First-principles data

* In1 Pt8 [I4/mmm, tetragonal]: HSE06 volume per atom 15.5 Å³/atom
* Ba1 Bi3 [C2/m, monoclinic]: PBEsol volume per atom 35.8 Å³/atom
* Al6NP3As2 [Pm]: r²SCAN volume per atom 19.2 Å³/atom
* Co1 Ni2 Pt1 [I-4m2, tetragonal]: PBEsol volume per atom 11.7 Å³/atom
* Mo1 Pd1 Rh7 [Imm2, orthorhombic]: PBEsol volume per atom 13.8 Å³/atom
* Hf1 Pd1 Si4 Zr2 [Pm, monoclinic]: PBEsol volume per atom 16.6 Å³/atom
* Br6 Ce1 Cs2 [P-3m1, trigonal]: HSE06 volume per atom 40.1 Å³/atom
* Bi1 La2 O8 Sb1 [C2, monoclinic]: SevenNet-0+D3(BJ) (machine-learned potential) volume per atom 14.5 Å³/atom
* P3 Sb1 Y4 [Cmmm, orthorhombic]: r²SCAN volume per atom 24.6 Å³/atom
* Al3 Mn4 Ta1 [P4/mmm, tetragonal]: PBEsol volume per atom 12.8 Å³/atom
* Cu2 Mg1 S1 Te3 Ti1 [Cm, monoclinic]: PBEsol volume per atom 25.4 Å³/atom
* Bi4 S1 Se7 [Cm, monoclinic]: rev-vdW-DF2 volume per atom 27.3 Å³/atom
* B2 O6 U1 [C2/c, monoclinic]: r²SCAN+D3(BJ) volume per atom 12.6 Å³/atom; vs measured: volume 12.85 Å³/atom (diffraction)
* YCrO4 [I41/amd]: r²SCAN volume per atom 13.3 Å³/atom; vs measured: volume 13.17 Å³/atom (diffraction)
* Al4 Ni1 Pt1 Ru2 [Pmm2, orthorhombic]: mBEEF volume per atom 12.9 Å³/atom
* Cu2 Ge1 S3 [Cm, monoclinic]: PBEsol volume per atom 18.0 Å³/atom
* As2 Ti1 Zr1 [P-3m1, trigonal]: r²SCAN volume per atom 18.9 Å³/atom
* Ba1 Ca1 Ir1 Zn6 [P3m1, trigonal]: PBEsol volume per atom 19.1 Å³/atom
* ZrGe5N8 [I-4]: PBEsol volume per atom 12.0 Å³/atom
* MgPdF6 [R-3]: PET-MAD-S 1.6+D3(BJ) (machine-learned potential) volume per atom 11.7 Å³/atom; vs measured: volume 12.06 Å³/atom (diffraction)
* Hg2 Se3 Zn1 [P3m1, trigonal]: r²SCAN volume per atom 27.2 Å³/atom
* K2 O5 Ti2 [C2/m, monoclinic]: PBEsol volume per atom 15.4 Å³/atom
* η-AuSn4 [Ccce, orthorhombic]: PBEsol volume per atom 24.8 Å³/atom; vs measured: AuSn4 (Aea2): volume 24.84 Å³/atom (diffraction)
* Gd1 Sn2 [Cmcm, orthorhombic]: r²SCAN volume per atom 26.8 Å³/atom
* Br1 Cs2 I4 Tl3 [C2/m, monoclinic]: HSE06 volume per atom 49.7 Å³/atom
* Ca1 Ge2 Ni1 Pt1 [F222, orthorhombic]: r²SCAN volume per atom 17.7 Å³/atom
* C2 Sb2 Ti3 V1 [P3m1, trigonal]: PET-OMAD-S (machine-learned potential) volume per atom 14.1 Å³/atom
* C1 Fe1 Hf1 Ru2 [C2/m, monoclinic]: r²SCAN volume per atom 12.6 Å³/atom
* O8 Sr6 Zr1 [Fm-3m, cubic]: rigid-ion Morse (force field) volume per atom 17.7 Å³/atom
* MgZrPdAg [F-43m]: PET-MAD-S 1.6 (machine-learned potential) volume per atom 18.1 Å³/atom
* Ge1 V7 [I4/mmm, tetragonal]: r²SCAN volume per atom 13.4 Å³/atom
* Cd2 Hg2 S2 Se1 Te1 [Cm, monoclinic]: Stillinger-Weber (force field) volume per atom 27.7 Å³/atom